Calculated properties

trigonal NaMg$_3$Ga$_8$ (0001) surface [#156] / RPBE (remark: relaxed again to a volume 10% larger than its try's) / E$_{ads}$(H) from RPBE 0.18 eV
orthorhombic Hf$_3$TaGa$_2$ (111) surface [#42] / r²SCAN / adsorption energy of the undissociated H$_2$ molecule with the r²SCAN meta-GGA -0.26 eV
rhombohedral PtTe [#166] / r2SCAN+rVV10 / sliding energy barrier 12.51 meV/Å^2 / interlayer sliding barrier (at the harder gap if there are two) 12.51 meV/Å^2
tetragonal Y$_3$PtAg$_2$ (213) surface [#123] / r²SCAN / work function φ 3.16 eV
triclinic Ga$_{15}$HfSe$_{40}$ [#1] / r2SCAN+rVV10 / E$_f$ -0.49 eV atom⁻¹
D023 ZrAl3 [I4/mmm] / r²SCAN / mean atomic volume 17.2 Å³ per atom [expt.: volume = 17.28 Å³/atom (diffraction)]
monoclinic ordered Zr$_{0.75}$Ti$_{0.25}$Mo$_2$O$_8$ [#5], gap: own, wavelength: 589, thickness: 500 / r2SCAN with independent particles and r2SCANh's gap, where absorption reaches 1 per μm (remark: by direct transitions alone, 0.16 eV above the indirect gap) / photon energy at which the absorption coefficient reaches 1 μm⁻¹ 4.08 eV
cubic Nb$_6$InBi (321) surface [#200] / r²SCAN / γ$_{surf}$ 1.99 J/m2
Rb2GeS3 [C2/m], (110) surface / r²SCAN / γ$_{surf}$ 0.19 J/m2
monoclinic Ca$_2$HfF$_8$ [#12] / r2SCAN+rVV10 / magnetization M 0.00 μB per atom
monoclinic Ca$_3$Pt$_4$Al$_7$ [#12] / r²SCAN / shear modulus G 43 GPa / Young's modulus E 114 GPa
Bi2Se2S [R-3m] / r²SCAN / energy separation between the CBM and the opposite-spin conduction band edge 0.00 eV / CB to CB+1 separation ΔE at the CBM k-point 1.12 eV / minimum splitting between the top two valence bands near the VBM 1.25 eV / smallest principal effective mass of holes 0.19 m_0 / effective hole mass m$_h$* along the direction of largest mass 0.31 m_0 / abs(E$_v$↑ − E$_v$↓) 0.00 eV
tetragonal BaLa$_2$ZnS$_5$ [#140] / r²SCAN / mean atomic volume 24.3 Å³ per atom [expt.: volume = 24.20 Å³/atom (diffraction)]
La2B4O9 [P-1] / r²SCAN / shear modulus G 75 GPa / Young's modulus E 192 GPa
La2TlN [Cmcm] / HSE06 / theoretical bandgap 0.00 eV
orthorhombic LiZnCl$_3$ [#36] / HSE06+D3 / theoretical bandgap 5.87 eV
tetragonal Pt$_4$Si [#129] / r²SCAN / crystallographic density D$_x$ 17.45 g/cc / energy relative to competing phases 4 meV per atom / cohesive energy per atom 5.94 eV atom⁻¹ / N(E$_F$) 0.45 per eV per atom
IrBi2 [P21/c], (010) surface / r2SCAN+rVV10 / γ$_{surf}$ 1.09 J/m2
triclinic CaSb$_2$F$_{12}$ [#2] / HSE06+D3 / theoretical bandgap 7.63 eV
β-Si$_3$N$_4$, chromium atom occupying a silicon lattice site (CrSi) / the study of a defect (r2SCAN, against HSE06's band edges) / mid-gap defect formation energy in the most favourable chemical-potential limit 1.96 eV
Ruddlesden-Popper Ba$_2$ZrO$_4$ [#139] / r2SCAN+rVV10 / theoretical bandgap 3.60 eV
monoclinic As$_2$Te$_2$S [#14] / r2SCAN+rVV10 / magnetization M 0.00 μB per atom
cubic Zr$_3$NbO [#221] / r²SCAN / magnetization M 0.00 μB per atom
3C-SiC [#216], phosphorus atom occupying a silicon lattice site (PSi) / a hydrogen-like model (on r2SCAN's band mass) (remark: a hydrogen-like estimate) / deepest defect level from the nearest band edge (HSE06) 0.04 eV / phosphorus donor binding energy below the conduction band edge with the HSE06 hybrid functional 0.04 eV